Computed values

| Compound | Space group | System | observed | Theory | Remark | Volume [Å³ per atom] |
|---|---|---|---|---|---|---|
| TiSnSe4 | P3m1 | - | - | DFT-LDA | - | 22.8 |
| rhombohedral BaTiO3 | R3m | at 10 GPa | BaTiO3 (R3m) at ambient pressure: volume = 12.84 Å³/atom (diffraction) | rigid-ion Morse (force field) | doubtful | 12.1 |
| Zn2SnGeO6 | R3 | - | - | GGA-PBEsol | - | 10.4 |
| CaZrO3 | Cm | - | CaZrO3 (Pm-3m): volume = 12.99 Å³/atom (diffraction) | SevenNet-0 (machine-learned potential) | - | 13.5 |
| Fe2CoNi | P2/m | -1.6% biaxial strain in the (100) plane | - | GGA-PBE | - | 11.2 |
| Sr2TaSnO6 | P4/mmm | at 2.5 GPa | - | PET-OMAD-S (machine-learned potential) | - | 13.1 |
| WMoS2Se2 | P-6m2 | +3% biaxial strain in the (0001) plane | - | PET-OMAD-S+D3(BJ) (machine-learned potential) | - | 18.3 |
| RuNi2Ga | Fm-3m | at 4 GPa | - | GGA-PBE | - | 12.3 |
| GeSi2O6 | C2 | +1% uniaxial strain along [100] | - | PET-OMat-S (machine-learned potential) | - | 13.7 |
| Zr2Ti2Hf3Si5 | C2 | at 1.5 GPa | - | r²SCAN | - | 17.4 |
| NaMgF3 | Pnma | - | volume = 11.27 Å³/atom (275 K, diffraction) | r²SCAN+rVV10 | - | 11.0 |
| GeBiInTe4 | I-4m2 | - | - | GGA-PBEsol | - | 30.7 |